DFT results

| Compound | Space group | Case | Theory | Remark | Result | experiment |
|---|---|---|---|---|---|---|
| Ti6ZrMoC4 | R3m | - | HSE06 hybrid DFT | - | V/N 13.3 A^3/atom | - |
| InAl5N4As2 | R3 | - | evGW@r2SCAN | - | calculated min. direct gap 2.925 eV | - |
| PbAg<sub>2</sub>Br<sub>4</sub> | #12 | +0.75% (010) biaxial strain | r2SCAN meta-GGA | doubtful: it relaxed to a cell whose proportions differ from the given one's by over 8% | wavenumber of the lowest-lying optical phonon at the Brillouin zone centre (negative if imaginary) 15.78 cm-1 | - |
| AgLiF<sub>2</sub> | #166 | - | HSEsol | - | calculated bandgap energy 3.30 eV | - |
| Ag<sub>2</sub>BaS<sub>2</sub> | #139 | - | r2SCAN meta-GGA | - | isotropic shear modulus μ (Hill approximation) 23.57 GPa; Young's modulus (Voigt–Reuss–Hill average) 62.40 GPa; single-crystal elastic constant C11 105.5 GPa; single-crystal elastic constant C12 35.03 GPa; single-crystal elastic constant C13 38.69 GPa | - |
| ordered Mg<sub>0.25</sub>Zn<sub>0.75</sub>S | #115 | - | HSE06 hybrid DFT | - | calculated bandgap energy 3.60 eV | Mg0.25Zn0.75S (alloy, P63mc): band gap = 3.95 eV (film, 300 K, optical transmission) |
| BiSI | #11 | - | rVV10 | - | V/N 35.0 A^3/atom | BiSI (Pnma): volume = 29.62 Å³/atom (diffraction) |
| Al<sub>9</sub>Ni<sub>2</sub>Sr | #191 | - | HSE06 hybrid DFT | - | V/N 17.5 A^3/atom | - |
| AsSb<sub>3</sub>Se<sub>4</sub>Te<sub>2</sub> | #160 | - | r2SCAN+rVV10 | - | V/N 27.7 A^3/atom | - |
| ordered In<sub>0.5</sub>Al<sub>0.5</sub>N | #115 | external pressure of 6 GPa | GGA-PBEsol | - | a 3.257 Å; length of lattice vector c 4.644 Å; density 5.723 g/cm3; average nearest-neighbor distance ⟨d<sub>NN</sub>⟩ 1.952 Å; distance from indium to the closest atom in its first coordination shell 2.113 Å; longest In bond length in the first coordination shell 2.113 Å | - |
| GaPSSe<sub>3</sub> | #1 | - | PET-MAD-S 1.6 (machine-learned potential) | - | incompressibility 23 GPa | - |
| Mg5ZnO6 | P4/mmm | at 3 GPa | mBJ | - | calculated bandgap energy 4.71 eV | - |
| Al<sub>4</sub>GaPSb<sub>4</sub> | #160 | +3% (0001) biaxial strain | MACE-MPA-0 (machine-learned potential) | - | E<sub>strain</sub> 16.78 meV/atom; ⟨σ<sub>∥</sub>⟩ (tension positive) 3.076 GPa | - |
| Ti4AuInN2 | P-6m2 | - | GGA-PBEsol | - | ρ(300 K) 43.9 micro-ohm cm | - |
| BeHg2STe2 | P63mc | - | GGA-PBEsol | without LO-TO splitting | highest Γ-point phonon frequency 571 cm-1 | - |
| AlTi<sub>2</sub>Sb<sub>3</sub> | #115 | - | HSE06 hybrid DFT | - | calculated bandgap energy 0.00 eV | - |
| CuNi3In4 | Im-3m | - | HSE06 hybrid DFT | - | wavenumber of the lowest-lying optical phonon at the Brillouin zone centre (negative if imaginary) 45.56 cm-1 | - |
| Lu3AlN | Pm-3m | - | PET-OMAD-S (machine-learned potential) | - | incompressibility 95 GPa | - |
| Bi<sub>4</sub>Sr<sub>3</sub>BaCs<sub>4</sub> | #121 | -1.6% (001) biaxial strain | HSE06 hybrid DFT | - | calculated min. direct gap 1.218 eV; E<sub>strain</sub> 1.834 meV/atom; ⟨σ<sub>∥</sub>⟩ (tension positive) -0.361 GPa | - |
| Mg2SnGeN4 | Pmn21 | -1% uniaxial strain along [100] | GGA-PBEsol | - | wavenumber of the lowest-lying optical phonon at the Brillouin zone centre (negative if imaginary) 99.78 cm-1; mean electronic dielectric constant ε<sub>∞</sub> 5.634; polarization-averaged long-wavelength refractive index 2.374 | - |
| Ga<sub>3</sub>InTe<sub>2</sub>Se<sub>2</sub> | #160 | -0.5% (0001) biaxial strain | SCAN+rVV10 | - | calculated bandgap energy 0.46 eV | - |
| MoNbTe<sub>4</sub> | #187 | - | DFT-LDA | - | formation energy -0.39 eV/atom | - |
| WAs2 | P6422 | on the lattice of TaAs2 | r2SCAN meta-GGA | doubtful | density of electronic states g(E) within roughly 0.2 eV on either side of the Fermi level 0.602 states/eV per atom | - |
| ordered Ge<sub>0.5</sub>Si<sub>0.5</sub>C | #115 | external pressure of 8 GPa | GW (G0W0@r2SCAN) | - | calculated min. direct gap 2.805 eV | - |